{"formula": "InAlO3 (indium aluminum oxide)", "sg": "R3m, No. 160", "case": "+1.2% biaxial strain parallel to (0001)", "xc": "DFT (PBE)", "remark": "doubtful", "hole effective mass (harmonic mean over directions) [m_e]": 1.708}
{"formula": "hcp Re", "sg": "P63/mmc", "xc": "LDA+SOC", "N(E) within ~0.2 eV of E_F [states/eV per atom]": 0.728}
{"formula": "NbW2CN2", "sg": "P-6m2, No. 187", "xc": "DFT (PBEsol)", "lowest Γ-point phonon frequency excluding acoustic modes (imaginary reported as negative) [1/cm]": 142.5, "basal-plane resistivity due to electron-phonon scattering at 300 K [micro-ohm cm]": 14.85, "e-ph resistivity at 300 K (I ∥ c) [micro-ohm cm]": 15.59, "EPC constant λ": 0.330, "electron MFP at 300 K [nm]": 9.164}
{"formula": "ordered Mg0.5Zn0.5O", "sg": "R3m, No. 160", "case": "+0.75% biaxial strain parallel to (0001)", "xc": "PET-MAD-S 1.6 (machine-learned potential)", "lowest Γ-point phonon frequency excluding acoustic modes (imaginary reported as negative) [1/cm]": 123.8}
{"formula": "B1 calcium sulfide", "case": "-2% uniaxial deformation along [001]", "xc": "PBE+D4", "hole effective mass (harmonic mean over directions) [m_e]": 0.488, "energy difference ΔE with respect to the unstrained lattice [meV atom⁻¹]": 4.165, "uniaxial stress (tension positive) [GPa]": -2.967}
{"formula": "Ti2Cd intermetallic", "sg": "I4/mmm, No. 139", "case": "+1.6% biaxial strain parallel to (001)", "xc": "vdW-DF-C09", "N(E) within ~0.2 eV of E_F [states/eV per atom]": 0.702, "average electron speed at the Fermi level [10⁵ m/s]": 2.627, "energy difference ΔE with respect to the unstrained lattice [meV atom⁻¹]": 4.229, "mean in-plane stress (negative in compression) [GPa]": 2.215}
{"formula": "zinc-blende gallium arsenide", "measured": "volume = 22.59 Å³/atom (diffraction)", "xc": "DFT (PBEsol)", "average volume per atom [A^3/atom]": 23.0}
{"formula": "layered LiRhO2", "case": "-3% biaxial strain parallel to (0001)", "xc": "DFT (PBE)", "energy difference ΔE with respect to the unstrained lattice [meV atom⁻¹]": 15.73, "mean in-plane stress (negative in compression) [GPa]": -8.576}
{"formula": "Cu2O (cuprous oxide)", "sg": "Pn-3m, No. 224", "measured": "electron mass = 1 m_e", "xc": "RPBE", "effective mass of electrons [m_e]": 0.94}
{"formula": "zinc-blende ZnS", "sg": "F-43m", "case": "-2% biaxial strain in the (001) plane", "measured": "unstrained ZnS (F-43m): transverse speed of sound = 2.78 km/s (from the shear modulus and density); unstrained ZnS (cubic, F-43m): Debye temperature = 315 K (300 K)", "xc": "DFT (PBEsol)", "transverse elastic wave velocity in the polycrystal [km s⁻¹]": 2.818, "θ_D^el [K]": 353.3}
{"formula": "AuPd2In intermetallic", "sg": "P-3m1, No. 164", "xc": "DFT (PBE)", "remark": "doubtful", "average electron speed at the Fermi level [10⁵ m/s]": 6.397}
{"formula": "fluorite calcium fluoride", "case": "-1.5% biaxial strain parallel to (001)", "measured": "unstrained CaF2 (Fm-3m): band gap = 11.8 eV (indirect)", "xc": "DFT (PBE)", "calculated VBM–CBM gap [eV]": 7.27}